Simulation summary

We ran SevenNet-0 (machine-learned potential) on hexagonal BaZrS3 (space group P63/mmc, #194) (remark: without LO-TO splitting) and found that its top optical phonon is 360 cm⁻¹.

We ran HSE06@PBE on monoclinic ordered AlSe0.625S0.375 (space group Pm, #6) and found that its theoretical band gap is 1.88 eV.

When cubic Hf3CrN4 (space group Pm-3m, #221) is calculated with SevenNet-l3i5 (machine-learned potential), the bulk modulus is 239 GPa.

When 2H-WSe2 (+2.4% biaxial strain in the (0001) plane, other dimensions held) is calculated with GFN1-xTB (tight binding), the energy relative to the unstrained cell is 13.37 meV/atom and the mean in-plane stress, positive in tension is 4.503 GPa.

We ran r2SCAN+D3(BJ) on monoclinic ordered W0.75Mo0.25STe (space group Pm, #6) (+1% uniaxial strain along [010]) and found that its density of states within about 0.4 eV of the Fermi level is 0.272 states/eV per atom, its energy relative to the unstrained cell is 1.051 meV/atom and its uniaxial stress, positive in tension is 1.384 GPa.

We ran GGA-PBEsol on cubic Na2O (space group Fm-3m, #225) (+4.5% shear strain between [001] and [110]) and found that its mean electron mass is 0.32 electron masses.

We ran r²SCAN on Ni3CdGe4S8 (space group Pm) (remark: doubtful) and found that its net moment is 0.11 μB per atom.

When 2H-SiC (+2.4% uniaxial strain along [1-100], other dimensions held) is calculated with GGA-PBEsol, the energy relative to the unstrained cell is 9.014 meV/atom and the uniaxial stress, positive in tension is 11.52 GPa.

We ran GGA-PBEsol on antiperovskite Fe3NiN (+1.5% uniaxial strain along [110]) and found that its net moment is 1.53 μB per atom. As measured, unstrained Fe3NiN (Pm-3m) has a saturation moment per atom of 1.43 μB (powder).

We ran PBE+D3 on rhombohedral SnGeO3 (space group R32, #155) (remark: doubtful) and found that its mean electron mass is 0.37 electron masses.

When trigonal LiZnSn2 (space group P-3m1, #164) is calculated with GGA-PBE, the theoretical band gap is 0.00 eV.

When rhombohedral Ga2PBr (space group R3m, #160) is calculated with r²SCAN (remark: doubtful: it includes the strain energy of another functional's geometry), the energy of formation is -0.34 eV per atom.

We ran GGA-PBEsol on tetragonal Ba2RuSnO6 (space group P4/mmm, #123) (+1% biaxial strain in the (001) plane) and found that its volume is 13.4 Å³ per atom.

When trigonal Ta3Nb4WC4 (space group P3m1, #156) is calculated with MACE-MPA-0 (machine-learned potential), the lowest optical phonon at the zone centre (negative if imaginary) is 39.99 cm⁻¹.

When hexagonal TaVN2 (space group P-6m2, #187) is calculated with GGA-PBEsol (remark: without LO-TO splitting), the top optical phonon is 652 cm⁻¹.

When Ti3SiC4 (space group P-43m) is calculated with GGA-PBE, the theoretical band gap is 0.66 eV.

When wurtzite AlSb is calculated with GW (G0W0@PBE), the theoretical band gap is 1.66 eV. Experimentally, AlSb (zincblende, F-43m) has a band gap of 1.6 eV (0 K).

We ran GGA-PBE on trigonal ordered Ga0.75Al0.25N (space group P3m1, #156) and found that its theoretical smallest direct gap is 2.462 eV. When Ga0.75Al0.25N (alloy, P63mc) is measured, the band gap is 3.95 eV (film, 106 nm, 300 K, spectroscopic ellipsometry).

When tetragonal K4PtNiH4 (space group P4/mmm, #123) is calculated with MACE-MPA-0+D3(BJ) (machine-learned potential), the lowest optical phonon at the zone centre (negative if imaginary) is 32.19 cm⁻¹.

When trigonal ordered ZrS1.5Se0.5 (space group P3m1, #156) is calculated with PBE+D3(BJ), the energy of formation is -1.59 eV per atom.

When tetragonal GaAlSeO6 (space group P-421m, #113) is calculated with GGA-PBE, the bulk modulus is 188 GPa.

When tetragonal Cs2SnCdI6 (space group P4/m, #83) is calculated with PET-OMat-S (machine-learned potential) (remark: without LO-TO splitting), the top optical phonon is 108 cm⁻¹.

When trigonal Mg2ZnO3 (space group P-3m1, #164) is calculated with r²SCAN, the hole mass (harmonic mean over directions) is 1.112 m_e.

When hexagonal ordered AlSe0.5S0.5 (space group P-6m2, #187) is calculated with PBEsol+D3(BJ) (remark: doubtful), the mean electron mass is 0.71 electron masses.